Calculated properties

Zr5In3Ga (P63/mcm, no. 193) by r2SCAN → computed VBM–CBM gap 0.0 eV
KC4N3 (P-6m2, no. 187) by r2SCAN → ρ 2.23 g/cm³, E_compound − E_competing phases 221 meV/atom, energy of cohesion 5.68 eV/atom
V2RhIr (Pmmm, no. 47) by r2SCAN → largest local moment 0.38 μB, spontaneous magnetization 0.00 T, absolute value of the spin polarization at E_F 0.0 %, energy change from FM to the most stable non-FM ordering -2 meV per magnetic atom
PdCl2 (P-3m1, no. 164) by PBE → magnetic moment 0.0 μB per atom
UVB4 (Cmmm) by PBE → atomic volume 10 Å³/atom
SrCo3O6 (C2, no. 5) by r²SCAN+U → computed smallest direct band-gap energy E_g,dir 1.69 eV
B20 CoSi (P213) by r2SCAN → compression modulus 247 GPa [experiment: bulk modulus = 207 GPa]
BaMnBeAs2 (I-4m2, no. 119) by r2SCAN → E_form -0.8 eV/atom
ScNiPtGa4 (P4/mmm, no. 123) by r2SCAN → E_form -0.7 eV/atom
ordered Ga0.75Al1.25O3 (R3, no. 146) by r2SCAN → atomic volume 9 Å³/atom
NiFe2F6 (C2/m, no. 12) by r²SCAN+U → ρ 4.70 g/cm³
Ti3Si (Pm-3n, no. 223) by PBE → E_form -0.4 eV/atom
CsRu2P2 (I4/mmm, no. 139) by r2SCAN → atomic volume 23 Å³/atom
CuCd2InSe4 (Cm) by r²SCAN+rVV10 → magnetic moment 0.0 μB per atom
BeMnCl4 (Pc, no. 7), element: Mn by PBEsol+U+V → average U value from linear response theory 5.00 eV, mean extended Hubbard parameter V for metal–ligand pairs (linear response) 0.13 eV, d-projected weight at the valence-band maximum (VBM) within PBEsol+U+V 8 %
NbI4 (Cmc21, no. 36) by r²SCAN+rVV10 → E_form -0.6 eV/atom [experiment: formation enthalpy = -260 kJ/mol, or -0.539 eV/atom]